Ti2RhAl2 (space group R3m) by PBEsol (remark: doubtful) -> c-axis lattice parameter 32.58 angstrom
Cs2RbNbOF5 (space group I4mm), (100)-plane biaxial strain: +1% by r2SCAN -> c-axis lattice parameter 9.444 angstrom, mass density 4.385 g/cm^3, average distance from each atom to its closest neighbor 2.313 angstrom, distance from oxygen to the closest atom in its first coordination shell 1.783 angstrom, largest O–ligand distance in the first coordination shell 1.783 angstrom, (100) out-of-plane strain -0.970 %
N (space group P63/mmc) by HSE06+D3 (remark: doubtful: two programs disagree under rev-vdW-DF2) -> c-axis lattice parameter 7.424 angstrom [measured: a = 4.04, c = 6.6 Å (hexagonal)]
Na2TlCl5 (space group I4mm) by HSE06 (remark: doubtful: two programs disagree under PBEsol) -> c-axis lattice parameter 12.03 angstrom, average of the 10 shortest interatomic distances from the Na site 3.834 angstrom
AgCuHgGeTe4 (space group I-4), uniaxially strained by +1.6% along [110] by r2SCAN -> c-axis lattice parameter 12.02 angstrom, mass density 6.494 g/cm^3, average distance from each atom to its closest neighbor 2.637 angstrom, distance from copper to the closest atom in its first coordination shell 2.562 angstrom, largest Cu–ligand distance in the first coordination shell 2.564 angstrom, average lateral strain -0.556 %
NaZn4As3 (space group R-3m), +0.8% uniaxial strain along [11-20] by HSE06 -> c-axis lattice parameter 32.91 angstrom, mass density 5.117 g/cm^3, average distance from each atom to its closest neighbor 2.556 angstrom, distance from zinc to the closest atom in its first coordination shell 2.454 angstrom, largest Zn–ligand distance in the first coordination shell 2.639 angstrom, average lateral strain -0.196 % [measured: unstrained NaZn4As3 (R-3m): a = 4.169, c = 32.86 Å (200 K, diffraction)]
YSc2InN (space group P4/mmm), (100)-plane biaxial strain: +3% by r2SCAN -> c-axis lattice parameter 4.891 angstrom, mass density 5.064 g/cm^3, average distance from each atom to its closest neighbor 2.484 angstrom, distance from indium to the closest atom in its first coordination shell 3.213 angstrom, largest In–ligand distance in the first coordination shell 3.373 angstrom, (100) out-of-plane strain -1.601 %
chalcopyrite magnesium silicon diphosphide, uniaxially strained by +0.5% along [100] by HSE06 -> c-axis lattice parameter 10.13 angstrom, mass density 2.288 g/cm^3, average distance from each atom to its closest neighbor 2.321 angstrom, distance from phosphorus to the closest atom in its first coordination shell 2.247 angstrom, largest P–ligand distance in the first coordination shell 2.248 angstrom, average lateral strain -0.189 % [measured: unstrained MgSiP2 (chalcopyrite, I-42d): c = 10.095 Å (298 K), density 2.3 g/cm³ (298 K, X-ray)]
rutile tantalum(IV) oxide (space group P4_2/mnm), uniaxially strained by +1.5% along [100] by r2SCAN -> c-axis lattice parameter 2.847 angstrom, mass density 9.996 g/cm^3, average distance from each atom to its closest neighbor 2.006 angstrom, distance from oxygen to the closest atom in its first coordination shell 2.006 angstrom, largest O–ligand distance in the first coordination shell 2.083 angstrom, average lateral strain -0.617 % [measured: unstrained TaO2 (tetragonal, P42/mnm): a = 4.709, c = 3.065 Å, density 10 g/cm³ (298 K)]
Fe8S4TeSe3 (space group I4mm), +2.4% uniaxial strain along [100] by r²SCAN+D3(BJ) -> c-axis lattice parameter 10.55 angstrom, mass density 5.578 g/cm^3, average distance from each atom to its closest neighbor 2.179 angstrom, distance from iron to the closest atom in its first coordination shell 2.120 angstrom, largest Fe–ligand distance in the first coordination shell 2.609 angstrom, average lateral strain -0.934 %
HfZr3Sb2P2 (space group P3m1), (10-10)-plane biaxial strain: -0.5% by r2SCAN -> c-axis lattice parameter 13.19 angstrom, mass density 7.489 g/cm^3, average distance from each atom to its closest neighbor 2.678 angstrom, distance from phosphorus to the closest atom in its first coordination shell 2.574 angstrom, largest P–ligand distance in the first coordination shell 2.614 angstrom, (10-10) out-of-plane strain 0.452 %
Co2Al5 (space group P6_3/mmc), (11-20)-plane biaxial strain: -0.8% by r2SCAN -> c-axis lattice parameter 7.451 angstrom, mass density 4.511 g/cm^3, average distance from each atom to its closest neighbor 2.356 angstrom, distance from aluminum to the closest atom in its first coordination shell 2.308 angstrom, largest Al–ligand distance in the first coordination shell 3.091 angstrom, (11-20) out-of-plane strain 0.513 % [measured: unstrained Co2Al5 (P63/mmc): a = 7.656, c = 7.593 Å; unstrained Co2Al5 (P63/mmc): density 4.329 g/cm³ (X-ray)]
Zr3PtS8 (space group P-3m1) by r²SCAN+D3(BJ) (remark: doubtful) -> c-axis lattice parameter 22.66 angstrom
BeZn2Se2Te (space group P3m1), (10-10)-plane biaxial strain: +2.25% by HSE06 -> c-axis lattice parameter 20.14 angstrom, mass density 4.995 g/cm^3, average distance from each atom to its closest neighbor 2.406 angstrom, distance from tellurium to the closest atom in its first coordination shell 2.454 angstrom, largest Te–ligand distance in the first coordination shell 2.684 angstrom, (10-10) out-of-plane strain -1.529 %
Ti5Ru3 (space group P4/mmm), (100)-plane biaxial strain: +0.8% by r2SCAN -> c-axis lattice parameter 12.77 angstrom, mass density 7.447 g/cm^3, average distance from each atom to its closest neighbor 2.652 angstrom, distance from ruthenium to the closest atom in its first coordination shell 2.647 angstrom, largest Ru–ligand distance in the first coordination shell 2.670 angstrom, (100) out-of-plane strain -0.401 %
4H(b)-tantalum(IV) selenide, (10-10)-plane biaxial strain: -2.4% by r²SCAN+D3(BJ) -> c-axis lattice parameter 24.61 angstrom, mass density 8.914 g/cm^3, average distance from each atom to its closest neighbor 2.576 angstrom, distance from selenium to the closest atom in its first coordination shell 2.575 angstrom, largest Se–ligand distance in the first coordination shell 2.601 angstrom, (10-10) out-of-plane strain 0.848 % [measured: unstrained TaSe2 (2H, P63/mmc): density 8.669 g/cm³; unstrained TaSe2 (4H(b), P63/mmc): a = 3.46, c = 25.18 Å]